[GGA-PBEsol] CuHg2AlSe4 (I-42m): elastic tensor component C44 = 27.68 GPa, Poisson's ratio ν_H in the Hill approximation = 0.353, speed of sound (longitudinal, polycrystalline) = 3.589 km/s, transverse wave speed c_T in a polycrystalline solid = 1.711 km/s, θ_D from the mean sound velocity = 196.2 K
[vdW-DF-cx] Zr6Si2BC (C2/m): theoretical bandgap energy = 0.00 eV
[HISS] MgTaAu6 (P4/mmm): compression modulus = 144 GPa
[mBEEF] In2GaAl2Sb5 (I-4m2): ΔE_f = -0.22 eV atom⁻¹
[rMGGAC] La2CrRu3P4 (P-4m2): magnetization M = 0.33 μB per atom
[EAM (force field)] Co3PtNi4 (P4/mmm): elastic tensor component C44 = 100.8 GPa, Poisson's ratio ν_H in the Hill approximation = 0.341, speed of sound (longitudinal, polycrystalline) = 4.918 km/s, transverse wave speed c_T in a polycrystalline solid = 2.413 km/s, θ_D from the mean sound velocity = 358.5 K
[r2SCAN+D3(BJ)] RbAuF4 (P4/mmm), at 5 GPa: density of electronic states g(E) within roughly 0.2 eV on either side of the Fermi level = 0.148 states/eV per atom
[r²SCAN] RuCu3Ga5 (I-4m2), at 5 GPa (remark: doubtful): density of electronic states g(E) within roughly 0.2 eV on either side of the Fermi level = 0.401 states/eV per atom
[r2SCAN+D3(BJ)] C32H22O2 (P21/c): V/N = 9.4 Å3/atom [lab value: volume 9.72 Å³/atom (93 K, diffraction)]
[WC] rubidium hexachlorostannate(IV) (Rb2SnCl6) (Fm-3m), in the K2SnCl6 lattice (remark: doubtful): direction-averaged hole mass m_h (harmonic mean) = 1.233 mₑ
[SCAN] Sn2Ge2SSe3 (I4/mmm): ΔE_f = -0.24 eV atom⁻¹
[mBEEF] ZrMoSi2C4 (P3m1), P3m1 site ordering, fraction of unlike pairs = 30% (remark: doubtful: it includes the strain energy of another functional's geometry): ΔE_f = 0.10 eV atom⁻¹
[HSE] In2Ni3As (R-3m): density of electronic states g(E) within roughly 0.2 eV on either side of the Fermi level = 0.283 states/eV per atom
[GLLB-SC] carbon bisulfide (CS2) (R-3m) (remark: doubtful): electron band mass = 2.18 mₑ
[r²SCAN] Al3B2Sb5 (I-4m2), -3% isotropic strain within the (001) plane: strain energy E_s = 17.52 meV atom⁻¹, ⟨σ_∥⟩ (tension positive) = -3.955 GPa
[r²SCAN] RbTaP2O8 (C2/m), under uniaxial strain of +1% in the [001] direction: strain energy E_s = -0.030 meV atom⁻¹, uniaxial stress (tension positive) = 0.326 GPa
[HSE] Hg3WN4 (I-42m), under uniaxial strain of -1% in the [001] direction: theoretical bandgap energy = 0.79 eV
[HSE] SrFeCr2O8 (P-3m1), +2% uniaxial strain along [11-20], other dimensions held: magnetization M = 0.33 μB per atom
[HSE12] Sb2SSe2 (P-3m1): theoretical bandgap energy = 0.52 eV [lab value: Sb2SSe2 (alloy, Pnma): band gap 1.25 eV (nanostructure, optical absorption)]
[r2SCAN-L] In3Ga4SbAs6 (Cm) (remark: doubtful: it includes the strain energy of another functional's geometry): ΔE_f = -0.33 eV atom⁻¹
[HSE] Rb2MgMnF6 (P4/mmm), +0.5% isotropic strain within the (001) plane (remark: not the ground state): lattice strain perpendicular to the (001) planes = -0.367 %
[MS0] dinickel germanide (Ni2Ge) (P4/nmm), under biaxial strain of +2% in the (001) plane, other dimensions fixed (remark: doubtful: the average over energy may be far from the value at the Fermi level itself, and can even change the other way): density of electronic states g(E) within roughly 0.2 eV on either side of the Fermi level = 0.285 states/eV per atom
[PET-OMat-S (machine-learned potential)] CaPb4S5 (I4/m): compression modulus = 53 GPa
[RPA@PBEsol] PtNi3Si2 (P-6m2) (remark: doubtful: it includes the strain energy of another functional's geometry): ΔE_f = -0.39 eV atom⁻¹
[HSE06@PBE] MoSeTe, sheet (remark: doubtful): electron affinity = 3.18 eV
[r2SCAN+D3(BJ)-ATM] Ge2H8NO2P (P2_1/c) (remark: without LO-TO splitting): maximum zone-center phonon frequency (no LO-TO splitting) = 3202 cm-1
[GGA-PBEsol] PtNi2 (P-3m1): density of electronic states g(E) within roughly 0.2 eV on either side of the Fermi level = 1.577 states/eV per atom, mean carrier speed at the Fermi energy = 2.855 10⁵ m/s, spin polarization near the Fermi level = -74.93 %, largest atomic spin magnetic moment = 0.712 μ_B, orbital moment of the most magnetic element = 0.059 μ_B
[SevenNet-l3i5 (machine-learned potential)] Ti5Co7 (P-3m1): frequency of the lowest Γ-point optical mode (negative values denote imaginary frequencies) = 72.71 cm-1
[SevenNet-l3i5 (machine-learned potential)] CsKO2 (C2/c): V/N = 23.7 Å3/atom
[GW (G0W0@r2SCAN)] CdHgZn4Te6 (P3m1): theoretical lowest direct band-gap energy E_dir = 1.334 eV
[HSE] HfTi2PdNi3P4 (Pm), at p = 8 GPa: density of electronic states g(E) within roughly 0.4 eV on either side of the Fermi level = 0.165 states/eV per atom
[GGA-PBEsol] Ru7Co (Fm-3m): density of electronic states g(E) within roughly 0.2 eV on either side of the Fermi level = 1.052 states/eV per atom